First-principles data

formula	space group	system	method	remark	result	measured
MgPb<sub>7</sub>SeS<sub>7</sub>	Cm	-	r2SCAN	-	electron band mass 0.23 m0	-
Ba6PtS5	C2/m	(010) surface, 6.7 Å film	HSE12s+SOC	-	VBM depth below vacuum 4.04 eV	-
skutterudite ThPt<sub>4</sub>Ge<sub>12</sub>	-	-	r2SCAN	-	lattice parameter along the a axis 8.628 Å	a = 8.593 Å (powder, 300 K, X-ray diffraction)
InNbO<sub>4</sub>	P2/c	Cd<sub>Nb</sub> center, 1/4 substitution	HSE06	doubtful: it includes the strain energy of another functional's geometry	substitutional energy 12.71 eV	-
Tl<sub>2</sub>AlF<sub>5</sub>	Cmcm	In<sub>Tl</sub> center, 1/8 substitution	mBEEF	doubtful: it includes the strain energy of another functional's geometry	substitutional energy 0.53 eV	-
RhAg<sub>8</sub>	I4/mmm	(001) surface plane, 6.1 Å thick layer	vdW-DF-C09	-	computed electronic band gap 0.00 eV	-
YPdZn	P-62m	(10-10) surface plane, 18.7 Å thick layer	r2SCAN	-	average nearest-neighbour interatomic distance 2.740 Å; slab thickness d between the centres of the outermost atoms 17.19 Å; minimum interatomic distance 2.635 Å	-
Sb<sub>2</sub>S<sub>3</sub>	P2<sub>1</sub>/m	2D sheet, 3 monolayers	SevenNet-l3i5+D3(BJ) (machine-learned potential)	-	cleavage energy E<sub>cl</sub> 0.49 J/m2	-
C15 TaCo2	Fd-3m	Ru substituting for Co, 1 in 16	PBEsol	-	substitutional energy 0.34 eV	-
Sr<sub>2</sub>CaAl<sub>9</sub>	R-3m	Ba<sub>Sr</sub> center, 1/8 substitution	rev-vdW-DF2	-	density of states N(E) averaged over approximately E<sub>F</sub> ± 0.4 eV 0.399 states/eV per atom	-
Ca<sub>3</sub>Mg<sub>7</sub>Zn<sub>2</sub>	R-3m	Au<sub>Zn</sub> center, 1/8 substitution	r2SCAN+SOC	doubtful: it includes the strain energy of another functional's geometry	substitutional energy -1.22 eV	-
Rh<sub>4</sub>InSn<sub>6</sub>	I-42m	(001) surface plane, 4.8 Å thick layer	HSE06	doubtful: it includes the strain energy of another functional's geometry	surface energy γ 1.14 J/m2	-
Pd<sub>3</sub>B	Pnma	Co<sub>Pd</sub> center (14-fold site), 1/24 substitution	HSE06	-	density of states N(E) averaged over approximately E<sub>F</sub> ± 0.4 eV 0.283 states/eV per atom; degree of spin polarisation around E<sub>F</sub> -2.49 %; net spin magnetization integrated over the cell 2.062 μ_B; largest atomic spin magnetic moment 2.080 μ_B	-
PtCu3	Pm-3m	(111) surface, 10.6 Å film	PBEsol	-	E<sub>vac</sub> − E<sub>F</sub> 5.18 eV	-
Cd3Zn3Te3SSe2	Cm	-	HSE06	-	E<sub>f</sub> -0.67 eV atom⁻¹	-
Mg<sub>2</sub>CaZnO<sub>4</sub>	Pmm2	-	PET-OMAD-S+D3(BJ) (machine-learned potential)	doubtful: the cell is unstable against strain in DFT	bulk modulus B 152 GPa	-
Ti2Pt9Pd	P4/mmm	Cu substituting for Pt (site 3 of 4), 1 in 18	HISS	-	density of states N(E) averaged over approximately E<sub>F</sub> ± 0.4 eV 0.456 states/eV per atom	-
MgCdGe<sub>2</sub>P<sub>4</sub>	I-4	Ag<sub>Cd</sub> center, 1/5 substitution	MS-B86bl	doubtful: the moment doesn't fit the electron count, so bands are partly filled on this k-mesh	computed widest gap in the density of states around E<sub>F</sub> 1.316 eV; computed energy of the lowest unoccupied state relative to the highest occupied state 0.000 eV	-
AgCu5	Cmmm	-	r2SCAN	-	lattice parameter along the a axis 3.683 Å; b-axis lattice constant 10.98 Å; cell parameter along the c axis 3.693 Å; mass per unit volume 9.466 g/cm3; average nearest-neighbour interatomic distance 2.541 Å; minimum interatomic distance 2.507 Å	-
β-Ga2O3	C2/m	Rh substituting for Ga (6-fold site), 1 in 12	r2SCAN+SOC	-	substitutional energy 3.04 eV	-
La<sub>8</sub>AgCu<sub>2</sub>	C2/m	(110) surface plane, 9.9 Å thick layer	r2SCAN	-	E<sub>vac</sub> − E<sub>F</sub> 2.64 eV	-
InAuSb<sub>2</sub>	P3m1	(11-20) surface plane, 4.3 Å thick layer	r2SCAN+D4	-	E<sub>vac</sub> − E<sub>F</sub> 4.96 eV	-
Ca<sub>2</sub>SiO<sub>4</sub>	C2/c	(001) surface plane, 8.9 Å thick layer	HISS	-	VBM depth below vacuum 8.21 eV	-
UFeSi	Pnma	(010) surface, 3.8 Å film	SOGGA	doubtful: it includes the strain energy of another functional's geometry	surface energy γ 2.14 J/m2	-